Computed values

MACE-MPA-0 (machine-learned potential) gives BaMgGe in P4/nmm a ΔHf of -0.5 eV per atom.
optB88-vdW predicts that the ordered Ta0.5Nb0.5Al3(010) surface in No. 12 (7.7 Å thin film) has an electron work function of 4.6 eV.
DFT-PBE gives Hf at the Sc position (site 1 of 2) in AlInSc2O6 in No. 146 (substitution level 1/8) (remark: doubtful) a net spin magnetic moment per cell of 0.481 μB and a highest spin magnetic moment among all atomic sites of 0.113 μB.
revPBE gives the (110) surface of CoPt2Cu in Pmmm (4.3 Å film) (remark: doubtful) a spin polarization around the Fermi energy of -45.16 %.
PBE+D3 gives the MgSnO2(100) surface in No. 129 (9.3 Å thin film) an IP of 4.9 eV.
PBE+D3(BJ) gives a neutral vacant As site (site 2 of 2) in In4PAs2Sb in No. 160 (relative to the pure elements, supercell of 32 atoms) (remark: doubtful: it includes the strain energy of another functional's geometry) an energy of formation of 2.2 eV.
DFT-r2SCAN gives ZnCd2Mg2S3Se2 in No. 1 an atomic volume of 24 Å³ per atom.
MACE-MPA-0 (machine-learned potential) gives ZnCd2MgSO3 in No. 6 a ΔHf of -1.3 eV per atom.
DFT-PBEsol predicts that AuK5P2 in No. 194 has an atomic volume of 32 Å³ per atom. Experimentally, it has a volume of 32.18 Å³/atom (diffraction).
DFT-PBEsol gives a (110) slab of CaH2 (calcium hydride) in No. 225 (5.7 Å thin film) a surface energy γ of 0.7 J/m2.
DFT-PBE predicts that an isolated sheet of FeNb4Se8 in No. 12 (2-layer slab) (remark: doubtful) has a mean density of states in a window of roughly ±0.2 eV centred on EF of 0.445 states/eV per atom.
B3LYP gives ZrSiGeO6 in No. 3 (remark: doubtful: it includes the strain energy of another functional's geometry) a mixing enthalpy with respect to C222 ZrSi2O6 and C222 ZrGe2O6 of 3.832 meV atom⁻¹.